PBEsol run on Ta2Lu4ScYO14 (C2/m, monoclinic) finished: volume = 12 Å³/atom
GW (G0W0 from HSE06) run on NbRbS2 (P-6m2, hexagonal) finished: calculated smallest direct gap = 1.731 eV
PBEsol run on SnZnCu2S2TeSe (Cm, monoclinic) finished: longitudinal speed of sound in a polycrystal = 4.347 km/s, transverse speed of sound in a polycrystal = 2.194 km/s, elastic Debye temperature = 260.7 K
PET-MAD-S 1.6 (machine-learned potential) run on Na4SiCN4 (C2/m) finished: energy of formation = -0.4 eV/atom
PBEsol run on AgAlGeO4 (I-4) finished: shear modulus (Hill average) = 24.52 GPa, Young's modulus (Hill average) = 66.45 GPa, elastic constant C11 = 108.4 GPa, elastic constant C12 = 57.33 GPa, elastic constant C13 = 66.31 GPa
PBEsol run on Be4MgS2Se3 (Imm2, orthorhombic), in the CdBe4S2Se3 lattice finished: static permittivity = 8
PBEsol run on Nb2Mg3O8 (C2/m, monoclinic), uniaxial strain ∥ [001]: -3% finished: lowest optical phonon at the zone centre (negative if imaginary) = 119.1 cm⁻¹
PBEsol run on Cu5Ag (R32, rhombohedral) finished: phonon-limited resistivity at 300 K = 3 μΩ cm
r2SCAN run on Z phase (CrNbN), uniaxial strain ∥ [001]: -1% finished: volume = 11 Å³/atom; vs expt.: unstrained CrNbN (P4/nmm): volume 11.36 Å³/atom (diffraction)
rev-vdW-DF2 run on Ba4Cl3FAt4 (I-42m, tetragonal) finished: mean electron mass = 0.46 m_e
vdW-DF-cx run on NiCu3Al2 (P-3m1) finished: volume = 12 Å³/atom
HSE06 run on Mg4TeO7 (R3, rhombohedral) (remark: doubtful: it includes the strain energy of another functional's geometry) finished: energy of mixing from MgO2 and MgTe2 in the Pa-3 structure = 265.2 meV/atom
PBEsol run on ordered Cs0.5K0.5NbO3 (R3m, rhombohedral) finished: energy of formation = -2.5 eV/atom
r2SCAN run on YSc2InN4 (Pmmm), +0.75% biaxial strain in the (010) plane finished: volume = 13 Å³/atom
r2SCAN run on Ga3Fe (P4_2/mnm, tetragonal) finished: volume = 16 Å³/atom; vs expt.: volume 16.12 Å³/atom (diffraction)
PBEsol run on ZnBeTe2 (P-4m2, tetragonal), uniaxial strain ∥ [001]: +0.75% (remark: without LO-TO splitting) finished: top optical phonon = 477 cm-1
r2SCAN run on YCs2SbTe4 (P2/m, monoclinic) finished: mean distance from the Cs site to its 6 nearest neighbours = 3.821 Å
r2SCAN+D3(BJ) run on r-BS (R-3m, rhombohedral) finished: volume = 14 Å³/atom
PBEsol run on ordered Ru3Zn2Si0.5Ge0.5 (C2/m, monoclinic) finished: density of states within about 0.4 eV of the Fermi level = 0.964 states/eV per atom, shear modulus (Hill average) = 82.40 GPa, Young's modulus (Hill average) = 219.7 GPa, highest zone-centre vibration of the computed cell = 370.3 cm⁻¹, energy of mixing from Ru3Zn2Si and Ru3Zn2Ge in the Cmmm structure = 2.294 meV/atom, Poisson's ratio (Hill average) = 0.333
PBEsol run on VCsS2 (C2/c, monoclinic) finished: energy of formation = -1.2 eV/atom
r2SCAN run on ordered Cs0.5K0.5MgSb0.25As0.75 (I4mm, tetragonal) finished: volume = 31 Å³/atom
PBEsol run on MoGaSb (I4mm), on the lattice of MoAlSb (remark: doubtful) finished: resistivity from phonons at 300 K (in the basal plane) = 40.26 μΩ cm, resistivity from phonons at 300 K (along c) = 34.26 μΩ cm, electron-phonon coupling constant λ = 0.119, electrons' mean free path at 300 K = 17.71 nm
LDA run on AuNaTe (F-43m, cubic) finished: lowest optical phonon at the zone centre (negative if imaginary) = 76.57 cm⁻¹
optB88-vdW run on MgBaSbH (P3m1, trigonal) finished: mean electron mass = 0.29 m_e